Calculated properties

compound  space group  system  observed  functional  remark  result
RbLi₂CuS₂  P6̄m2  -  -  DFT (PBEsol)  doubtful  electronic density of states near the Fermi level (within about 0.2 eV) 0.041 states/eV per atom
Ga₃AlP₄  Pmm2  uniaxial [001] strain of -2%  -  DFT (PBE)  -  direction-averaged hole mass mh (harmonic mean) 0.243 m0; strain-induced change in total energy 2.478 meV/atom; longitudinal stress in uniaxial tension (+) or compression (−) -1.793 GPa
Ta₂TiMoS₈  Pmm2  -  -  optB88-vdW  -  calculated bandgap 0.0 eV
Ga₄Se₃Te₃  Cm  -  -  DFT (LDA)  -  E_f -0.2 eV atom⁻¹
GaBNAs  P6̄m2  -  -  PBE+D3(BJ)  without LO-TO splitting  ω_max(Γ) 915 cm⁻¹
Hf₂AuAl₃  R3̄m  +2.4% biaxial (112̄0) strain at constant perpendicular cell length  -  vdW-DF-cx  -  calculated bandgap 0.0 eV
InGa3Se4  P3m1  -1.5% biaxial strain in the (0001) plane, other dimensions held  -  SevenNet-l3i5+D3(BJ) (machine-learned potential)  -  strain-induced change in total energy 4.054 meV/atom; direction-averaged in-plane stress σip (positive for tension) -1.750 GPa
Zr2Rh4AlPb  R-3m  -  -  DFT (r2SCAN)  -  density 10.23 g/cc; avg. NN distance rNN 2.646 angstrom; lattice parameter a 4.501 angstrom; cell length c 22.99 angstrom; average of the 14 shortest interatomic distances from the Pb site 3.076 angstrom
AlB₂N₃  Cm  -  -  HSE06@PBE  -  calculated direct band gap 4.832 eV
Mg₂CdZnSe₄  R3̄m  -  -  mBJ  doubtful  direction-averaged hole mass mh (harmonic mean) 0.720 m0
sodium thioantimonate(III)  R3c  external pressure of 4 GPa  -  GLLB-SC  -  calculated direct band gap 4.118 eV
YHg  Pm-3m  -  volume 24.92 Å³/atom (diffraction)  DFT (r2SCAN)  -  average volume per atom 25 Å3/atom